Computed values

Crystal & Space group & Case & Theory & Result & experiment \\
\hline
Rh$_2$ZnCoBi$_8$ & I4/mmm, No. 139 & - & PET-OMat-S (machine-learned potential) & bulk modulus 67 GPa & - \\
InGa2 & I4/mmm & on the lattice of InSn2 & GGA-PBEsol & elastic stiffness constant C$_{44}$ -3.92 GPa & - \\
Ag3P11 & Cm & - & r²SCAN & theoretical band gap 0.98 eV & - \\
SrZnGe2O6 & R-3 & - & rigid-ion Morse (force field) & bulk modulus 97 GPa & - \\
Ru4NiCu3Al8 & Amm2 & - & optPBE-vdW & DOS within ~0.4 eV of E$_{F}$ 0.356 states/eV per atom & - \\
Zr2NbSi2 & P4/mbm & -3.6% uniaxial strain along [110], other dimensions held & GGA-PBEsol & DOS within ~0.2 eV of E$_{F}$ 0.404 states/eV per atom; strain energy per atom 25.09 meV per atom; uniaxial tensile stress (negative in compression) -12.90 GPa & - \\
weberite-type NbGd$_{3}$O$_{7}$ & C222$_{1}$, #20 & under 5 GPa pressure & r²SCAN & average volume per atom 13.3 A^3/atom & - \\
Y$_{5}$LaSb$_{6}$ & C2/m, #12 & sheared by +4.5% between the [100] and [010] axes & MS1 & DOS within ~0.4 eV of E$_{F}$ 0.146 states/eV per atom & - \\
calcium thioaluminate & I422, #97 & under uniaxial strain of +1.6% in the [100] direction & GGA-PBEsol & effective mass of electrons 0.49 m0 & - \\
A-type Lu2O3 & P-3m1 & - & PBEsol0 & theoretical min. direct gap 6.187 eV & Lu2O3 (Ia-3): band gap 5.5 eV (optical edge) \\
AlNi$_{2}$Li & P4/mmm, #123 & same cell size and shape as MgNi$_{2}$Al & GGA-PBEsol & DOS within ~0.2 eV of E$_{F}$ 0.469 states/eV per atom; average band velocity magnitude at E$_{F}$ 4.845 10⁵ m/s & - \\
Ni$_{3}$CoPtFe$_{5}$ & P4mm, #99 & (001) plane strained biaxially by -0.8% & r²SCAN & theoretical band gap 0.00 eV & - \\
ZnHg$_{2}$Cd$_{3}$Te$_{6}$ & P3m1, #156 & (0001) plane strained biaxially by +2.4% & HSE & theoretical min. direct gap 0.717 eV; strain energy per atom 8.626 meV per atom; direction-averaged in-plane stress σ$_{ip}$ (positive for tension) 1.722 GPa & - \\
FeCo2Ni & P4/mmm & - & PBEsol+SOC & DOS within ~0.2 eV of E$_{F}$ 0.942 states/eV per atom; maximum site-projected spin moment 2.600 μB; largest magnitude of the atomic orbital moment μ$_{L}$ 0.073 μB & - \\
Cd$_{4}$N$_{3}$ & I4/mmm, #139 & - & SevenNet-l3i5 (machine-learned potential) & elastic stiffness constant C$_{44}$ 21.68 GPa; Poisson's ratio (Voigt–Reuss–Hill average) 0.386 & - \\
C$_{20}$H$_{10}$N$_{2}$ & P$\bar{1}$, #2 & under 3 GPa pressure & r2SCAN+D3(BJ) & first-shell H bond distance (max.) 1.083 Å; volume change -12.91 % & - \\